First-principles data

Task: estimate the rev-vdW-DF2 result for α-SnSe.
Answer: theoretical lowest direct bandgap 0.666 eV
In the lab, it shows a smallest direct gap of 1.05 eV (orthorhombic layered Pmcn, 300 K, polarised white-light reflection/transmission).

Task: estimate the rev-vdW-DF2 result for the L10 PtNi(110) surface (17.1 Å film).
Answer: DOS near E_F (about ±0.2 eV) 1.619 states/eV per atom, spin polarisation near the Fermi level -36.73 % and max. atomic spin moment m_s 0.725 μB

Q: What does PBEsol give for a sheet of Sn3Ge3H2 (with Br for the outermost H)?
A: The work function is 5.47 eV.

Task: estimate the LDA result for a two-dimensional structure of 2H-MoTe2 in P63/mmc (3 layers).
Answer: electron affinity (EA) 4.12 eV
When MoTe2 (P63/mmc) is measured, the electron affinity is 4.14 eV (film, 5.6 nm, UPS valence edge combined with the Tauc gap).

Task: estimate the PBE result for tetragonal Ga2Nb3 in P4/mbm.
Answer: volume 17.0 Å³ per atom
In experiments on Ga2Nb3 (P4/mbm), the volume is 16.77 Å³/atom (diffraction).

Task: estimate the rev-vdW-DF2 result for a two-dimensional structure of monoclinic BiSb3Se2Te4 in Pm (1 layer) (remark: doubtful: it includes the strain energy of another functional's geometry).
Answer: E_f -0.09 eV atom⁻¹

Q: What does PBEsol give for a neutral Si-on-Sn antisite in Sn2Si5Ge7 in Imm2 (28-atom cell)?
A: The mean outward relaxation of the nearest neighbours around the defect is -0.169 Å and the maximum host-atom displacement is 0.190 Å.

Task: estimate the optB88-vdW result for the orthorhombic Ga5NP3As(100) surface in Imm2 (5.6 Å film).
Answer: electron affinity (EA) 5.08 eV

Q: What does PBEsol give for a two-dimensional structure of α-GeSe (1 layer)?
A: The electron affinity (EA) is 3.49 eV.
In experiments on GeSe (Pnma), the electron affinity is 4.27 eV (ionisation energy less the band gap).

Q: What does PBEsol give for the tetragonal In4CuAg(100) surface in I422 (10.1 Å film)?
A: The specific surface energy is 0.72 J/m^2.

Task: estimate the PBEsol result for a Ge atom occupying an Al lattice site (GeAl) in cubic SnAlZr6 in Pm-3 (1 in 4).
Answer: DOS near E_F (about ±0.4 eV) 1.200 states/eV per atom

Q: What does PBE give for CoNiCu in I4mm?
A: The DOS near E_F (about ±0.2 eV) is 0.884 states/eV per atom, the avg. Fermi velocity v_F is 3.218 10⁵ m/s, the spin polarisation near the Fermi level is -64.53 % and the max. atomic spin moment m_s is 1.644 μB.

Task: estimate the PW91 result for Ge substituting for P (next to 1 B) in AlBP2 in C2/m (25% Ge) (remark: doubtful).
Answer: DOS near E_F (about ±0.4 eV) 0.118 states/eV per atom

Task: estimate the MACE-MPA-0 (machine-learned potential) result for neutral interstitial O (O_i) in tetragonal LaC2 in I4/mmm (24-atom cell, La-rich).
Answer: E_form -2.26 eV

Task: estimate the PBEsol result for the tetragonal AlRu2Ti(110) surface in P4/mmm (6.4 Å film).
Answer: specific surface energy 2.70 J/m^2

Q: What does MACE-MPA-0 (machine-learned potential) give for monoclinic VNbMn2O7 in Cm?
A: The volume is 14.2 Å³ per atom.